How well do first-principles methods describe Ba19In9N9 (C2/m)?

Volume. Calculations give 30.57 Å³/atom with r2SCAN+rVV10 and 31.41 Å³/atom with DFT-r2SCAN. Experiment gives 31.00 Å³/atom (293 K, diffraction).